At the r2SCAN level, Hf2CuGe2 (space group C2/m) shows a calculated VBM–CBM gap of 0.00 eV.
According to HSE06, HgMnCl4 (space group R-3m, rhombohedral) has a calculated VBM–CBM gap of 3.39 eV.
At the GW (G0W0 from r²SCAN) level, YInS3 (space group P21/m) (start: r²SCAN) shows a calculated VBM–CBM gap of 3.51 eV.
According to HSE06, NaCuTe2 (space group P4/nmm, tetragonal) has a calculated VBM–CBM gap of 0.00 eV.
At the DD-r²SCANH with spin-orbit coupling level, zincblende zinc telluride shows a calculated VBM–CBM gap of 2.19 eV. Measurements on it find a band gap of 2.26 eV.
According to PBEsol, Ti6Ga2C (space group P4/mmm, tetragonal) has a calculated VBM–CBM gap of 0.00 eV.
At the r2SCAN level, In3Al8AsP12 (space group P1, triclinic) shows a calculated VBM–CBM gap of 0.50 eV.
According to HSE06, Ca3Sc(BO3)3 (space group R-3, rhombohedral) has a calculated VBM–CBM gap of 6.34 eV.